DFT results

crystal & space group & system & method & remark & result & measured \\
\hline
4H-tin(IV) sulfide & - & - & PBE+D3(BJ) & - & calculated minimum direct band gap 1.428 eV & SnS2 (P-3m1): smallest direct gap = 2.88 eV (optical measurement) \\
ReSSe & R3m, no. 160 & - & PET-OMat-S (machine-learned potential) & doubtful: it includes the strain energy of another functional's geometry & enthalpy of formation -0.17 eV atom⁻¹ & - \\
Ni$_8$CoFe$_2$Mn & C2/m, no. 12 & +2% [100] uniaxial strain & SevenNet-0 (machine-learned potential) & - & strain energy 2.279 meV per atom; uniaxial tensile stress (negative in compression) 3.299 GPa & - \\
CoAuC2Se2 & Pc & -0.5% biaxial strain in the (001) plane & GGA-PBE & - & cell volume per atom 13.7 Å³/atom & - \\
AlIn$_2$BN$_4$ & Cm, no. 8 & cell parameters taken from Ga$_2$AlBN$_4$ & AM05 & - & m$_e$* 0.32 mₑ & - \\
ζ′-GaAg$_2$ & - & - & SCAN & doubtful: it includes the strain energy of another functional's geometry & enthalpy of formation -0.02 eV atom⁻¹ & - \\
rock salt lanthanum monoarsenide & Fm-3m, no. 225 & - & GGA-PBEsol & without LO-TO splitting & top zone-centre optical mode 130 cm-1 & - \\
AlIn$_2$NAs$_2$ & P3m1, no. 156 & - & AM05 & - & average DOS within approximately ±0.2 eV of the Fermi level 0.112 states/eV per atom & - \\
NbTiGe$_2$ & Cmmm, no. 65 & +1.2% [010]/[001] shear strain & GGA-PBEsol & - & calculated band gap E$_g$ 0.00 eV & - \\
AlSc$_2$YN$_4$ & Cm, no. 8 & +2% equibiaxial strain in (001), other strain components zero & SevenNet-l3i5 (machine-learned potential) & - & strain energy 12.65 meV per atom; average in-plane stress (σ$_{xx}$ + σ$_{yy}$)/2 (tensile > 0) 8.201 GPa & - \\
Fe3Co3Pt2 & Pmmm & - & GGA-PBEsol & - & lattice parameter a 3.610 Å; lattice parameter b 3.645 Å; unit-cell parameter c 7.342 Å; theoretical density 12.62 g cm⁻³; mean nearest-neighbour (NN) spacing 2.548 Å & - \\
Al$_2$PAs & R3m, no. 160 & -1.5% [1-100] uniaxial strain, lateral dimensions fixed & GFN1-xTB (tight binding) & - & strain energy 1.884 meV per atom; uniaxial tensile stress (negative in compression) -1.895 GPa & - \\